Simulation summary

Compound & Symmetry & Case & Functional & Remark & Result & expt. \\
\hline
K$_{2}$ZrBr$_{5}$Cl & #107 & - & PET-OMAD-S (machine-learned potential) & - & formation enthalpy -1.76 eV atom⁻¹ & - \\
Ba$_{4}$Ag$_{8}$SnBiAs$_{6}$ & #121 & - & r2SCAN meta-GGA & - & formation enthalpy -0.55 eV atom⁻¹ & - \\
Li$_{2}$Ta$_{2}$SeTe$_{3}$ & #156 & - & HSE06 hybrid DFT & - & atomic volume 21.1 A^3/atom & - \\
Ba$_{4}$GaTaO$_{8}$ & #65 & - & MACE-MPA-0 (machine-learned potential) & - & Voigt–Reuss–Hill shear modulus 45.77 GPa; modulus of elasticity (Hill average) 118.2 GPa; Voigt-Reuss-Hill Poisson ratio ν$_{VRH}$ 0.291; longitudinal sound speed in the polycrystalline material 4.801 km s⁻¹; transverse sound velocity v$_{t}$ of the polycrystalline aggregate 2.605 km s⁻¹; Debye characteristic temperature from elastic data 341.2 K & - \\
IrPtPdSi$_{3}$ & #99 & - & LAK & doubtful: it includes the strain energy of another functional's geometry & formation enthalpy -0.05 eV atom⁻¹ & - \\
α-Pt$_{2}$Si & - & - & DFT (PBEsol) & - & average DOS within approximately ±0.2 eV of the Fermi level 0.249 states/eV per atom; Fermi velocity averaged over the Fermi surface 10.48 10⁵ m/s & - \\
C26H18Se2 & P-1 & at 1 GPa & r2SCAN+D3(BJ) & - & atomic volume 9.7 A^3/atom & C26H18Se2 (P-1) at ambient pressure: volume = 11.06 Å³/atom (292 K, diffraction) \\
Mo6RhPd & Pm-3 & - & r2SCAN meta-GGA & - & Voigt-Reuss-Hill Poisson ratio ν$_{VRH}$ 0.357; longitudinal sound speed in the polycrystalline material 5.991 km s⁻¹; transverse sound velocity v$_{t}$ of the polycrystalline aggregate 2.823 km s⁻¹; Debye characteristic temperature from elastic data 381.1 K & - \\
Zn4S2SeTe & Pm & - & DFT (PBEsol) & - & atomic volume 22.1 A^3/atom & - \\
C$_{4}$Cl$_{3}$CoO$_{4}$Si & #146 & P = 4.5 GPa & rVV10 & - & atomic volume 15.4 A^3/atom & - \\
Ru2CoNi2Al3 & R3m & +1% uniaxial strain along [1-100] & DFT (PBEsol) & - & average DOS within approximately ±0.2 eV of the Fermi level 0.767 states/eV per atom; spin polarization near E$_{F}$ -48.53 %; largest local spin magnetic moment μ$_{spin}$ 1.682 Bohr magnetons; E$_{strained}$ − E$_{unstrained}$ 0.848 meV atom⁻¹; axial stress under uniaxial loading (tensile positive) 2.149 GPa & - \\
2H-Si & - & +1.5% shear deformation between [11$\bar{2}$0] and [0001] & DFT (PBEsol) & doubtful: the gap is so narrow that the bands may be inverted & m$_{h}$* (harmonic average over directions) 0.261 m₀ & unstrained Si (phase not stated): hole mass = 0.16 m_e (smallest effective mass) \\
stannite Cu$_{2}$ZnGeSe$_{4}$ & #121 & -1% biaxial strain parallel to (100) & OFR2 & - & atomic volume 21.3 A^3/atom & unstrained Cu2ZnGeSe4 (I-42m): volume = 21.73 Å³/atom (diffraction) \\
CuMoO$_{4}$ & #63 & ε = +2.4% along [100], all other strain components zero & DFT (PBEsol) & - & net spin moment 0.17 μB/atom & - \\
MgZnS2 & P-4m2 & - & DFT (PBEsol) & without LO-TO splitting & ω$_{max}$(Γ) 349 cm^-1 & - \\
Zr3Ni2Cu & Cmmm & - & vdW-DF3-opt2 & - & average DOS within approximately ±0.2 eV of the Fermi level 1.121 states/eV per atom & - \\
Ir$_{8}$Si & #139 & - & optB88-vdW & doubtful: it includes the strain energy of another functional's geometry & formation enthalpy 0.05 eV atom⁻¹ & - \\
FeCo$_{3}$Au$_{3}$ & #8 & ε = +3% along [100], all other strain components zero & HSE06 hybrid DFT & doubtful: the cells may be in different spin or electronic states, so their differences needn't come from the stated change & average DOS within approximately ±0.2 eV of the Fermi level 0.275 states/eV per atom; spin polarization near E$_{F}$ -23.54 %; largest local spin magnetic moment μ$_{spin}$ 3.407 Bohr magnetons & - \\
AgCr$_{4}$MnSe$_{8}$ & #216 & -1.6% biaxial strain parallel to (001) & v2-sregTM & - & theoretical E$_{gap}$ 0.00 eV & - \\
L12 TiPd$_{3}$ & - & -1.2% biaxial strain parallel to (111) & r2SCAN meta-GGA & doubtful: the average over energy may be far from the value at the Fermi level itself, and can even change the other way & average DOS within approximately ±0.2 eV of the Fermi level 0.490 states/eV per atom; Fermi velocity averaged over the Fermi surface 2.318 10⁵ m/s & - \\
KInI$_{3}$ & #146 & - & DFT-LDA & - & atomic volume 40.2 A^3/atom & - \\
C$_{5}$H$_{4}$N$_{2}$O$_{2}$ & #11 & under uniaxial strain of -2% in the [010] direction & r2SCAN+D3(BJ) & - & atomic volume 9.3 A^3/atom & unstrained C5H4N2O2 (P21/m): volume = 10.17 Å³/atom (293 K, diffraction) \\
Ba$_{4}$NiP & #10 & - & r2SCAN meta-GGA & - & density 3.709 g/cm³; mean nearest-neighbor separation 3.095 Å; unit-cell parameter a 7.842 Å; length of lattice vector b 4.580 Å; c 7.965 Å; lattice parameter β (conventional cell) 90.42 ° & - \\
Cs4MgCdGe2 & C2/m & - & r2SCAN meta-GGA & - & mean Ge-site bond distance (CN = 2) 2.606 Å & - \\
U$_{2}$Rh$_{2}$In & #127 & - & DFT-LDA & - & average DOS within approximately ±0.2 eV of the Fermi level 2.382 states/eV per atom; spin polarization near E$_{F}$ 46.20 %; largest local spin magnetic moment μ$_{spin}$ 0.934 Bohr magnetons & - \\
FeRu$_{2}$Co$_{2}$Pt$_{4}$ & #8 & - & DFT (PBEsol) & - & atomic volume 13.3 A^3/atom & - \\
Ir$_{7}$Ge$_{2}$Si$_{2}$ & #156 & - & vdW-DF-C09 & - & average DOS within approximately ±0.4 eV of the Fermi level 0.566 states/eV per atom & - \\
LiSb$_{3}$O$_{4}$F$_{2}$ & #38 & - & r2SCAN+D4 & - & theoretical E$_{g}$ (direct) 2.974 eV & - \\
HfAgF$_{6}$ & #123 & ordered P4/mmm structure with 33% unlike-atom pairs & DFT-LDA & - & average DOS within approximately ±0.4 eV of the Fermi level 0.131 states/eV per atom & - \\
Ru$_{3}$Pd$_{3}$Al$_{5}$Sn & #35 & -0.5% biaxial strain parallel to (001) & MACE-MPA-0 (machine-learned potential) & - & E$_{strained}$ − E$_{unstrained}$ 0.623 meV atom⁻¹; average in-plane stress (tensile positive) -1.371 GPa & - \\
In$_{3}$S$_{4}$ & #227 & under uniaxial strain of +1% in the [001] direction & r2SCAN meta-GGA & - & density 4.643 g/cm³; mean nearest-neighbor separation 2.589 Å; distance from indium to the closest atom in its first coordination shell 2.556 Å; longest In bond length in the first coordination shell 2.685 Å; avg. transverse strain ε$_{T}$ -0.413 % & - \\
NiSeTe & #198 & - & SCAN & doubtful: it includes the strain energy of another functional's geometry & formation enthalpy -0.20 eV atom⁻¹ & - \\